Calculated properties

| Compound | Symmetry | System | experiment | Functional | Remark | Result |
|---|---|---|---|---|---|---|
| hexagonal TiMoSe4 | No. 187 | - | - | optB88-vdW | - | density of states N(E) averaged over approximately E_F ± 0.4 eV 0.331 states/eV per atom |
| hübnerite (MnWO4) | - | (0 0 1) surface, 7.5 Å thick | - | DFT (PBEsol) | - | ionization potential (IP) 5.26 eV |
| trigonal HgCd2S2Se | No. 156 | substitutional In impurity at the Cd site (next to 1 S and 3 Se), 1 out of 8 | - | DFT (PBE) | - | ΔE_sub 0.37 eV |
| In2PAs | I-42d | (110) surface, 6.4 Å film | - | DFT (PBE) | - | surface energy γ 0.55 J/m^2 |
| hexagonal WP | No. 187 | substitutional S impurity at the P site, 1 out of 18 | - | DFT (PBEsol) | - | ΔE_sub 0.82 eV |
| VO2(B) | No. 12 | (1 0 0) surface, 17.2 Å thick | - | DFT (r2SCAN) | doubtful: it includes the strain energy of another functional's geometry | surface energy γ 0.90 J/m^2 |
| orthorhombic Sr2PdO3 | No. 71 | (1 0 0) surface, 3.6 Å thick | - | HSE06@PBE | - | electron affinity (EA) 1.16 eV |
| orthorhombic ordered TiSi0.5Ge0.5 | No. 47 | neutral Ti vacancy (site 1 of 2), 32-atom supercell, referenced to the pure elements | - | DFT (PBEsol) | doubtful: it includes the strain energy of another functional's geometry | defect formation enthalpy ΔH_f 2.15 eV |
| Sn3S2Se4 | Cm | sheet, 2 layers | - | DFT (LDA) | - | computed band gap 0.69 eV |
| rhombohedral Co4Ag3Pd | No. 166 | - | - | DFT (PBE) | - | density of states N(E) averaged over approximately E_F ± 0.4 eV 1.144 states/eV per atom; spin polarization P close to the Fermi level -74.55 %; largest atomic spin magnetic moment 1.847 Bohr magnetons |
| tetragonal KLaTi2O6 | No. 121 | (1 0 0) surface, 8.3 Å thick | - | DFT (LDA) | - | electron affinity (EA) 4.10 eV |
| rucklidgeite (PbBi2Te4) | R-3m | sheet, 1 layer | - | LAK | - | average electron effective mass 0.12 mₑ |
| Ga2O3 | - | (100) film, ca. 12 Å thick, outermost gallium exchanged for aluminum | - | hybrid DFT (HSE06) | - | computed direct gap E_g,dir 4.090 eV |
| trigonal PdNiSi | No. 157 | substitutional Ga impurity at the Si site (next to 3 Ni and 6 Pd), 1 out of 9 | - | DFT (LDA) | - | density of states N(E) averaged over approximately E_F ± 0.4 eV 0.280 states/eV per atom |
| chalcopyrite AgInS2 | I-42d | (110) surface, 8.4 Å film | - | DFT (r2SCAN) | - | ionization potential (IP) 6.06 eV |
| hexagonal TaSe2 | No. 194 | sheet, number of layers: 4 | TaSe2 (P63/mmc): work function 5.5 eV (film, 4 layers, in-situ ultraviolet photoemission) | DFT (r2SCAN) | - | work function φ 5.54 eV |
| monoclinic ordered Ga0.5Al0.5InO3 | No. 8 | - | - | PBE+D3(BJ) | - | average electron effective mass 0.21 mₑ |
| zinc-blende InSb | F-43m | (110) surface, 11.7 Å film | ionisation energy 4.77 eV (single crystal, (110) face, photoelectric threshold) | DFT (PBE) | - | ionization potential (IP) 4.53 eV |
| tetragonal Ti2NbN3 | No. 139 | (0 0 1) surface, 19.4 Å thick | - | PET-OMat-S (machine-learned potential) | - | surface energy γ 1.17 J/m^2 |
| WSeTe | - | sheet | - | DFT (PBE) | - | electron affinity (EA) 3.30 eV |
| Ga2AlAs3 | P3m1 | neutral Ga-on-As antisite (next to 1 Al and 3 Ga), under +3% of biaxial strain in the (0001) plane ({111} on the underlying cubic axes), 24-atom cell | - | DFT (PBEsol) | doubtful: the moment doesn't fit the electron count, so bands are partly filled on this k-mesh | net spin magnetization integrated over the cell 0.775 Bohr magnetons; largest atomic spin magnetic moment 0.087 Bohr magnetons |
| r-BN | - | - | optical gap 5.95 eV (3-layer polytype, 8 K, micro-photoluminescence) | PBE0@PBE | - | computed band gap 6.09 eV |
| chromatite (CaCrO4) | - | - | formation enthalpy -1379 kJ/mol (tetragonal) | MS2 | doubtful: it includes the strain energy of another functional's geometry | heat of formation -2.38 eV atom⁻¹ |
| SnSb2S2Te2 | R3m | sheet, 1 layer | - | hybrid DFT (HSE06) | - | computed direct gap E_g,dir 0.673 eV |
| paraguanajuatite (Bi2Se3) | - | sheet, number of layers: 2 | - | HSE06@PBE | - | electron affinity (EA) 4.92 eV |
| tetragonal NbW2 | No. 139 | neutral Nb vacancy, supercell size: 27 atoms, chemical potential limit: W-rich | - | PET-OMAD-S (machine-learned potential) | - | defect formation enthalpy ΔH_f 4.12 eV |
| triclinic GaAlO3 | No. 1 | neutral Ga vacancy (6-fold site), 30-atom host supercell | GaAlO3 (alloy, R-3c): band gap 6.45 eV (film, XPS energy-loss onset) | r2SCAN+D4 | - | computed maximum gap around the Fermi energy 3.481 eV; computed HOMO-LUMO gap 0.000 eV |
| hexagonal BiTeCl | No. 186 | substitutional Sb impurity at the Te site, with 12.5% antimony and +4.5% equibiaxial strain parallel to (0001) in the ordered crystal's frame | - | PBE+D3(BJ) | doubtful | net spin magnetization integrated over the cell 0.228 Bohr magnetons; largest atomic spin magnetic moment 0.072 Bohr magnetons |
| orthorhombic Ru5CuAl6 | No. 65 | - | - | WC | - | density of states N(E) averaged over approximately E_F ± 0.4 eV 0.489 states/eV per atom |
| orthorhombic CdSb2 | No. 33 | (1 0 0) surface, 17.0 Å thick | - | PBE+D3(BJ) | - | computed band gap 0.94 eV |
| monoclinic Ag2CdSn | No. 11 | - | - | PET-MAD-S 1.6 (machine-learned potential) | without LO-TO splitting | highest phonon wavenumber at q = 0 (without LO–TO splitting) 149 cm⁻¹ |
| orthorhombic Hf2TiN3 | No. 71 | (0 0 1) surface, 9.4 Å thick | - | DFT (PBE) | - | mean nearest-neighbour distance 2.151 Å; film thickness (nucleus to nucleus) 7.757 Å; closest atom–atom distance 2.060 Å |